Calculated properties

## aluminum tin niobium oxide AlSn2NbO6 in Amm2, #38
AM05 results
hole effective mass (harmonic mean over directions): 0.508 m_e

## UCu2P2O10 in C2/m, #12, under biaxial strain of +2% in the (010) plane
r²SCAN results
largest atomic spin magnetic moment: 0.714 μB
E(ε) − E(0): 4.768 meV/atom
⟨σ∥⟩ (tension positive): 2.865 GPa

## M'-type lutetium tantalate, under biaxial strain of -0.75% in the (010) plane
SCAN results
calculated smallest valence-to-conduction band gap at the same k-point: 4.872 eV

## Hf6CN2 in P-31m, -1% biaxial strain in the (10-10) plane
r²SCAN results
calculated energy gap: 0.00 eV

## intermetallic MoPd7 in P-6m2, #187
HSE06 results
K0: 202 GPa

## β-NbPt3, under biaxial strain of -1.2% in the (010) plane
PBEsol results
mean atomic volume: 15.1 Å³/atom
experiment: unstrained NbPt3 (P21/m): volume 15.35 Å³/atom (diffraction)

## manganese zinc tungsten oxide MnZn2WO6 in P1, #1, ↑↑↓ spin order
BLYP results
largest atomic spin magnetic moment: 4.424 μB
energy relative to the solution from a ferromagnetic initial guess: -12.45 meV per Mn atom

## Zr2TiCN2 in P3m1, #156
TPSS results
calculated energy gap: 0.00 eV

## intermetallic Ca2Au4Zn3Ga in P-4m2, #115
LDA results
remark: doubtful
electronic DOS in a window of about ±0.2 eV centered on the Fermi energy: 0.420 states/eV per atom

## intermetallic FePd3Au in Cmcm, #63
PBEsol results
lowest optical phonon frequency at Γ (imaginary shown as negative): 78.16 cm^-1

## rock-salt TaC in Fm-3m, +0.8% biaxial strain in the (001) plane
r²SCAN results
electronic DOS in a window of about ±0.2 eV centered on the Fermi energy: 0.301 states/eV per atom
average Fermi velocity: 10.03 10⁵ m/s
E(ε) − E(0): 3.663 meV/atom
⟨σ∥⟩ (tension positive): 6.610 GPa

## tungsten vanadium cobalt silicide W2VCo2Si4 in P3m1, #156
TASK results
electronic DOS in a window of about ±0.2 eV centered on the Fermi energy: 0.239 states/eV per atom

## sodium zinc bromide Na2ZnBr4 in Cmmm, #65, under biaxial strain of +1% in the (001) plane
PBEsol results
mean atomic volume: 28.2 Å³/atom
experiment: unstrained Na2ZnBr4 (Pnma): volume 29.81 Å³/atom (diffraction)

## intermetallic Ca2In in P-62m, #189
PET-OMAD-S (machine-learned potential) results
mean atomic volume: 31.8 Å³/atom
experiment: Ca2In (Pnma): volume 32.53 Å³/atom (diffraction)

## lanthanum aluminum lead germanide La2Al2Pb3Ge in P3m1, #156, -0.8% [11-20] uniaxial strain
HSE06 results
calculated energy gap: 0.00 eV

## C7H7ClO4 in P-1, at 1 GPa
PET-MAD-S 1.6+D3(BJ) (machine-learned potential) results
remark: without LO-TO splitting
top zone-centre optical mode: 3591 cm^-1